DFT results

Within LDA, Lu2SnN (R-3m, rhombohedral) is found to have an atomic volume of 18 Å³ per atom.

LaRh2B2N (I4/mmm, tetragonal) was studied in GGA-PBEsol, where its DOS near EF (about ±0.2 eV) equals 0.176 states/eV per atom, its Hill-averaged shear modulus GH equals 88.95 GPa, its Hill Young's modulus EH equals 234.8 GPa, its C11 equals 311.8 GPa, its C12 equals 170.2 GPa and its C13 equals 160.2 GPa.

Sr2SbSnAs (P2_1/m, monoclinic) was studied in GGA-PBEsol (remark: doubtful), where its average electronic part of the relative permittivity equals 11.99, its κl,avg (300 K) equals 1.403 W/(m K), its isotropic average of the lattice thermal conductivity tensor at 300 K in the absence of isotopic disorder equals 1.406 W/(m K) and its isotropically averaged refractive index n(λ → ∞) equals 3.463.

NbTi3C2 (Pm, monoclinic) was studied in GGA-PBEsol (remark: without LO-TO splitting), where its maximum zone-center phonon frequency (no LO-TO splitting) equals 678 cm-1.

Within rVV10, HfZr2S4Se2 (P-3m1, trigonal) is found to have a frequency of the lowest Γ-point optical mode (negative values denote imaginary frequencies) of 20.49 cm-1.

Within HSE06, ZrTe (P-6m2, hexagonal) (+1.5% [11-20] uniaxial strain) is found to have a frequency of the lowest Γ-point optical mode (negative values denote imaginary frequencies) of 207.4 cm-1.

Within GGA-PBEsol, Al4Sb3As (P-43m) is found to have a CBM effective mass of 0.17 m_0.

Within HSE06, CsYIn2I4Br2 (P1, triclinic) is found to have a theoretical energy gap of 3.0 eV.

B2 CoGa was studied in HSE06, where its atomic volume equals 11 Å³ per atom. Experimentally, it has a volume of 11.98 Å³/atom (diffraction).

K2MnCl5Br (I4mm) was studied in r²SCAN0, where its atomic volume equals 26 Å³ per atom.

Within evGW0@PBEsol, B2AsSb (P-4m2, tetragonal) (shear strain of +4.5% between the [100] and [001] directions) is found to have a theoretical minimum direct band gap of 1.317 eV.

w-BAs (under biaxial strain of +0.5% in the (10-10) plane) was studied in r²SCAN (remark: without LO-TO splitting), where its maximum zone-center phonon frequency (no LO-TO splitting) equals 700 cm-1. Experiment gives unstrained BAs (zinc blende, F-43m) a highest zone-centre phonon of 697.7 cm⁻¹ (single crystal, Raman spectroscopy).

Sc2AsPSe6Te2 (P1) was studied in GGA-PBEsol, where its incompressibility equals 19 GPa.

Within DD-RSH-CAM, thortveitite-type Sc2Ge2O7 (C2/m, monoclinic) (under biaxial strain of +3% in the (100) plane) is found to have a theoretical minimum direct band gap of 7.911 eV.

MgGeF4 (Amm2, orthorhombic) was studied in r²SCAN, where its frequency of the lowest Γ-point optical mode (negative values denote imaginary frequencies) equals -82.55 cm-1, its average electronic part of the relative permittivity equals 2.878 and its isotropically averaged refractive index n(λ → ∞) equals 1.696.

Within r²SCAN, SrCa2S3 (P-3m1, trigonal) is found to have a CBM effective mass of 0.42 m_0.

TiCoPtGa (I-4m2) (at 4 GPa) was studied in LDA, where its DOS near EF (about ±0.2 eV) equals 0.476 states/eV per atom and its average Fermi velocity equals 2.139 10⁵ m/s.

ZrPtGa (P6_3/mmc, hexagonal) was studied in GGA-PBEsol (remark: without LO-TO splitting), where its maximum zone-center phonon frequency (no LO-TO splitting) equals 261 cm-1.

CoMn (Pm-3m) was studied in GW (G₀W₀@PBE), where its theoretical energy gap equals 0.0 eV.

ScAgO (P4/nmm, tetragonal) was studied in GGA-PBEsol, where its formation energy from the elements equals -2.0 eV atom⁻¹.

Au3Ag2 (C2/m) (at 2 GPa) was studied in EAM (force field), where its atomic volume equals 17 Å³ per atom.

BiGaF6 (R-3, rhombohedral) (under biaxial strain of +0.5% in the (11-20) plane) was studied in LDA, where its strain energy Es equals 0.132 meV/atom and its mean in-plane stress σ∥ (positive = tensile) equals 0.331 GPa.

CdHgMn2Te4 (P3m1, trigonal) was studied in TASK (remark: not the ground state), where its magnetization M equals 1.2 μ_B/atom.

CdHfO3 (R-3, rhombohedral) was studied in vdW-DF3-opt1, where its theoretical energy gap equals 2.9 eV.